Simulation summary

Calculations on tetragonal Cu4O3 (I41/amd, tetragonal) ((001)-plane biaxial strain: +2.4%) with MACE-MPA-0 (machine-learned potential) yield a strain energy of 4.815 meV atom⁻¹ and a mean in-plane stress σ_∥ (positive = tensile) of 2.568 GPa.

Calculations on trigonal ordered Ge0.25Si0.75O2 (P321, trigonal) (50% unlike-species pairs, P321 ordering) with r²SCAN yield an E − E(P3 ordering) of 0.017 meV atom⁻¹.

With GGA-PBE, we obtain for tetragonal Sm3YFe8P8 (P4/mmm, tetragonal) a formation energy from the elements of -1.0 eV per atom.

With GGA-PBE, we obtain for anduoite (ruthenium diarsenide) ((001)-plane biaxial strain: +2%) (remark: doubtful) a harmonic average of the effective mass of holes over crystal directions of 1.080 m₀.

With GGA-PBEsol, we obtain for TiTaO4 (Cmmm) a unit cell dimension a of 6.619 Å, a lattice constant b of 6.748 Å, a unit-cell edge length c of 2.984 Å, a theoretical density of 7.298 g/cm³ and an average distance from each atom to its closest neighbor of 1.997 Å.

Calculations on tetragonal PZT 50/50 (P4/mmm, tetragonal) (at the lattice parameters of Ba2ZrTiO6) with GGA-PBEsol (remark: without LO-TO splitting) yield a highest Γ-point phonon frequency of 750 cm^-1.

Calculations on monoclinic magnesium titanate (Cm, monoclinic) with MACE-MPA-0 (machine-learned potential) (remark: without LO-TO splitting) yield a highest Γ-point phonon frequency of 780 cm^-1. When MgTiO3 (R-3) is measured, the highest zone-centre phonon is 714 cm⁻¹ (powder, 293 K, Raman spectroscopy).

Calculations on trigonal InGa3As2Sb2 (P3m1, trigonal) ((0001)-plane biaxial strain: +2.4%) with AM05 yield a strain energy of 11.29 meV atom⁻¹ and a mean in-plane stress σ_∥ (positive = tensile) of 2.527 GPa.

Calculations on monoclinic MoCrO5S (Pm, monoclinic) ((001)-plane biaxial strain: -1%) with HSEsol yield a computed lowest direct band-gap energy E_dir of 2.201 eV.

With GGA-PBEsol, we obtain for orthorhombic MgCd2ZnSe4 (Imm2, orthorhombic) a CBM effective mass of 0.09 m₀.

Calculations on orthorhombic manganese tungstate (Cmmm, orthorhombic) (spin-paired calculation) with GGA-PBEsol yield a unit cell dimension a of 6.513 Å, a lattice constant b of 6.643 Å, a unit-cell edge length c of 2.751 Å, a theoretical density of 8.450 g/cm³ and an average distance from each atom to its closest neighbor of 1.898 Å. In the lab, MnWO4 (P2/c) shows a density of 7.2 g/cm³.

Calculations on monoclinic Co2Ni2GeSi3 (Pm, monoclinic) ((100) plane strained biaxially by -4.5%, remaining dimensions unchanged) with GGA-PBEsol yield an average distance from each atom to its closest neighbor of 2.221 Å, a shortest center-to-vertex distance in the Si coordination polyhedron of 2.196 Å and a maximum first-shell Si–neighbour separation r_max of 2.590 Å.

Calculations on orthorhombic BaCaZr2O6 (Imm2, orthorhombic) with r2SCAN+D3(BJ) yield a formation energy from the elements of -3.6 eV per atom.

With revPBE, we obtain for monoclinic HfTaNb2N4 (P2/m, monoclinic) (at a pressure of 5 GPa) a computed band gap E_g of 0.0 eV.

Calculations on rhombohedral ScBi2AlO6 (R3, rhombohedral) with SevenNet-l3i5 (machine-learned potential) yield a second-order elastic constant C44 of 49.11 GPa, a VRH Poisson's ratio of 0.281, a speed of sound (longitudinal, polycrystalline) of 4.855 km s⁻¹, a polycrystalline shear wave velocity of 2.679 km s⁻¹ and a Debye characteristic temperature from elastic data of 381.5 K.

Calculations on monoclinic W3ReS2Se6 (Pm, monoclinic) with PBE+D3(BJ) yield a D(E) averaged from about 0.4 eV below to about 0.4 eV above E_F of 0.207 states/eV per atom.